Task: estimate the LAK result for MgCo<sub>6</sub>P<sub>4</sub> (P-6m2) ([0001] axis strained uniaxially by -1%).
Answer: density of states N(E) averaged over approximately E<sub>F</sub> ± 0.4 eV 0.571 states/eV per atom, energy difference ΔE with respect to the unstrained lattice 0.653 meV atom⁻¹ and uniaxial stress (tension positive) -2.142 GPa

Q: What does r2SCAN give for WV<sub>2</sub> (Fd-3m)?
A: The incompressibility is 248 GPa.

Task: estimate the PBEsol result for GeSiN<sub>2</sub>O (Cc).
Answer: electron band mass 0.42 m0

Task: estimate the GW (G0W0 from LDA) result for ordered Sc<sub>0.5</sub>In<sub>0.5</sub>N (P4/mmm) (+1.5% uniaxial deformation along [001], cell otherwise fixed).
Answer: computed band-gap energy 1.2 eV

Task: estimate the PBEsol result for Pb<sub>7</sub>S<sub>5</sub>Te<sub>2</sub> (C2/m).
Answer: lowest ω<sub>opt</sub>(Γ) (< 0 if imaginary) 21.67 1/cm

Q: What does Tersoff (force field) give for 3C-SiC (F-43m) (under biaxial strain of -0.5% in the (111) plane)?
A: The atomic volume is 10 A^3/atom.
Experiment gives unstrained SiC (F-43m) a volume of 10.35 Å³/atom (diffraction).

Q: What does r2SCAN give for monoclinic TiNbI8 (C2)?
A: The largest single-site spin moment (m<sub>max</sub>) is 0.791 μB.

Q: What does WC give for ordered Cd<sub>0.5</sub>Zn<sub>0.5</sub>Te (R3m)?
A: The computed direct band gap is 0.772 eV.

Task: estimate the MACE-MPA-0 (machine-learned potential) result for Sc<sub>2</sub>PbS<sub>4</sub> (Pnma) ([001] axis strained uniaxially by +3%).
Answer: atomic volume 22 A^3/atom
In the lab, unstrained Sc2PbS4 (Pnma) shows a volume of 21.40 Å³/atom (diffraction).

Q: What does rev-vdW-DF2 give for GeBiSb<sub>3</sub>Te<sub>7</sub> (P3m1)?
A: The cell parameter a is 4.325 Å, the unit-cell parameter c is 23.76 Å, the density is 6.646 g cm⁻³ and the average nearest-neighbor distance ⟨d<sub>NN</sub>⟩ is 3.043 Å.

Task: estimate the HSE06@PBE result for ordered Mg<sub>0.5</sub>Zn<sub>0.5</sub>O (P-6m2) (+1.6% uniaxial deformation along [0001], cell otherwise fixed).
Answer: computed band-gap energy 3.0 eV
Experiment gives Mg0.5Zn0.5O (alloy) a band gap of 4.5 eV (film).

Q: What does AM05 give for FeNiB<sub>2</sub> (Pmn2<sub>1</sub>) (remark: doubtful)?
A: The density of states N(E) averaged over approximately E<sub>F</sub> ± 0.2 eV is 0.280 states/eV per atom.

Q: What does PBEsol give for KPbAs (P4<sub>2</sub>/mmc)?
A: The computed band-gap energy is 0.0 eV.

Q: What does r2SCAN give for Pb3Zr2Se7 (I4/mmm) (on the lattice of Pb3Zr2Te7)?
A: The computed band-gap energy is 0.4 eV.

Q: What does PBEsol give for Li<sub>4</sub>TaCo<sub>3</sub>O<sub>8</sub> (R-3m)?
A: The E<sub>form</sub> is -1.8 eV per atom.

Q: What does r2SCAN give for TiNbH<sub>4</sub> (R-3m)?
A: The density of states N(E) averaged over approximately E<sub>F</sub> ± 0.2 eV is 0.363 states/eV per atom.

Task: estimate the HSE06@PBE result for ordered K0.5Li0.5HO (Pm) (-1% biaxial strain in the (100) plane).
Answer: computed direct band gap 4.785 eV

Q: What does WC give for CrB4 (Pnnm)?
A: The atomic volume is 7 A^3/atom.
Experiment gives CrB4 (Immm) a volume of 7.45 Å³/atom (diffraction).

Q: What does GFN1-xTB (tight binding) give for NbW3Se8 (Pmm2)?
A: The atomic volume is 18 A^3/atom.

Q: What does PET-OMat-S (machine-learned potential) give for In<sub>2</sub>AuSb<sub>3</sub> (Imm2) (remark: without LO-TO splitting)?
A: The top zone-centre optical mode is 152 1/cm.

Task: estimate the PBEsol result for Cs<sub>4</sub>RhCuC<sub>4</sub> (P-3m1) (under biaxial strain of +3% in the (11-20) plane) (remark: doubtful).
Answer: electron band mass 0.57 m0

Q: What does PBEsol give for ZrTa<sub>2</sub>TiSi<sub>4</sub> (Pmmm) (at p = 6 GPa)?
A: The density of states N(E) averaged over approximately E<sub>F</sub> ± 0.2 eV is 0.470 states/eV per atom.

Task: estimate the PBE+D3(BJ) result for InGaS2 (R3m) (on the lattice of InGaSe2).
Answer: lowest ω<sub>opt</sub>(Γ) (< 0 if imaginary) 54.65 1/cm

Q: What does EAM (force field) give for CoAuAl<sub>3</sub> (P3m1) ([0001] axis strained uniaxially by -1%)?
A: The energy difference ΔE with respect to the unstrained lattice is 0.478 meV atom⁻¹ and the uniaxial stress (tension positive) is -0.921 GPa.